Simulation summary

crystal	symmetry	system	method	remark	result	lab value
ZrMoSi2	Pmm2	-	DFT-LDA	-	density of electronic states g(E) within roughly 0.2 eV on either side of the Fermi level 0.455 states/eV per atom; average Fermi velocity 5.437 10⁵ m/s; modulus of rigidity (Hill average) 65.60 GPa; VRH Young's modulus 173.8 GPa; Poisson's ratio (Hill) 0.325; longitudinal wave velocity of the polycrystalline aggregate 6.293 km/s	-
Nb2SnO6	P-3m1, No. 164	-	r2SCAN meta-GGA	-	calculated bandgap energy 1.28 eV	Nb2SnO6 (C2/c): optical gap 2.3 eV (powder, diffuse reflectance)
CoCuAl2	Cmme	+3% biaxial strain in the (001) plane, other dimensions held	DFT (PBE)	doubtful	energy relative to the unstrained structure 22.80 meV per atom; ⟨σ∥⟩ (tension positive) 9.696 GPa	-
ringwoodite (Mg2SiO4)	-	-	DFT (PBEsol)	-	heat of formation -2.88 eV/atom	formation enthalpy -2133.2 kJ/mol, or -3.1585 eV/atom (γ (spinel), 298 K, assessed from calorimetry and phase equilibria)
V4Co2C	Fd-3m, No. 227	-	DFT (PBE)	-	maximum spin magnetic moment on a single atom 0.450 μ_B	-
MgTe	Fm-3m	-	PBE+SOC	-	Poisson's ratio (Hill) 0.229; longitudinal wave velocity of the polycrystalline aggregate 4.285 km/s; polycrystalline shear wave velocity 2.542 km/s; θD from elastic constants 280.5 K	-
hexagonal WO3	P6/mmm	at 6 GPa	DFT (PBEsol)	-	calculated Eg^dir 1.398 eV	WO3 (P21/c) at ambient pressure: smallest direct gap 3.5 eV (direct optical gap, photoelectrochemical)
Ru2B3	P6_3/mmc, No. 194	+1% (0001) biaxial strain, out-of-plane dimension fixed	DFT (PBEsol)	-	density of electronic states g(E) within roughly 0.2 eV on either side of the Fermi level 0.207 states/eV per atom; energy relative to the unstrained structure 4.028 meV per atom; ⟨σ∥⟩ (tension positive) 6.695 GPa	-
CuInSSe	Pmm2	-2.25% uniaxial strain along [100]	DFT (PBEsol)	-	calculated bandgap energy 0.00 eV	unstrained CuInSSe (I-42d): band gap 1.25 eV (powder, diffuse reflectance)
Mn3CdZn2	Cmmm	-	DFT (PBE)	doubtful: it includes the strain energy of another functional's geometry	heat of formation 0.19 eV/atom	-
Cu2O	Pn-3m, No. 224	-	DFT-LDA	-	cell volume per atom 12.1 Å^3/atom	volume 12.97 Å³/atom (diffraction)
AgCu4	C2/m, No. 12	+2% (100) biaxial strain, out-of-plane dimension fixed	r2SCAN meta-GGA	-	calculated bandgap energy 0.00 eV	-
HfMoN2	P-6	+3% uniaxial strain along [0001]	r2SCAN meta-GGA	-	density of electronic states g(E) within roughly 0.4 eV on either side of the Fermi level 0.176 states/eV per atom	-
Ti2TaMo3	Cmmm, No. 65	+1% (001) biaxial strain	vdW-DF-C09	-	calculated bandgap energy 0.00 eV	-
Ti3VO8	P2/m	-	MACE-MPA-0 (machine-learned potential)	-	cell volume per atom 10.6 Å^3/atom	-
PbGeAs2	R3m, No. 160	-	r2SCAN+D3(BJ)	-	heat of formation 0.07 eV/atom	-